When Rh<sub>7</sub>Bi<sub>4</sub>S<sub>4</sub> (C2/m) is calculated with DFT (r2SCAN), the bulk modulus K is 123 GPa. When the (10-10) surface of Ti2SiC (P63/mmc) is calculated with DFT (r2SCAN), the r²SCAN adsorption energy E<sub>ads</sub> of molecularly adsorbed H<sub>2</sub>O is -0.96 eV. We ran DFT (r2SCAN) on ScZr<sub>3</sub>C<sub>2</sub>ON (Pm) and found that its shear modulus of elasticity is 156 GPa and its modulus of elasticity is 379 GPa. When cubic La₃AlCl₃ (No. 221) is calculated with r2SCAN+rVV10, the shear modulus of elasticity is 28 GPa and the modulus of elasticity is 70 GPa. We ran DFT (r2SCAN) on Sc<sub>3</sub>MoN<sub>4</sub> (P2/c) and found that its particle elongation (Gibbs–Wulff construction) is 1.001, its flatness of the crystal's equilibrium form is 1.05, its Wulff area ratio A<sub>hkl</sub>/A<sub>total</sub> for the dominant form is 66 %, its weighted surface energy γ̄ (Wulff shape) is 1.44 J/m^2, its ΔE<sub>f</sub> (5 nm particle) is -1.632 eV atom⁻¹ and its Wulff crystal sphericity is 0.81. We ran RPBE on a (10-14)-oriented Ti<sub>2</sub>CN surface (R-3m) and found that its ΔE_N (RPBE) is 0.41 eV. We ran DFT (r2SCAN) on a (001)-oriented α-WB surface and found that its γ<sub>surf</sub> is 2.7 J/m^2. We ran DFT (r2SCAN) on cubic ZrO2 (Fm-3m) (no spin) and found that its volume per atom is 11 Å³/atom. Measurements on ZrO2 (Fm-3m) find a volume of 11.34 Å³/atom (diffraction). When Li<sub>2</sub>Cr<sub>3</sub>SbO<sub>8</sub> (P6<sub>3</sub>mc) is calculated with r2SCAN+U, the shear modulus of elasticity is 89 GPa and the modulus of elasticity is 227 GPa. We ran DFT (r2SCAN) on a (0001)-oriented Y<sub>2</sub>Co<sub>17</sub> surface (R-3m) and found that its γ<sub>surf</sub> is 2.2 J/m^2. When KLaSiS<sub>4</sub> (P2<sub>1</sub>) is calculated with hybrid DFT (HSE06), the calculated band gap is 3.8 eV. We ran r2SCAN+rVV10 on MgInPSe (R3m) and found that its E<sub>form</sub> is -0.8 eV atom⁻¹.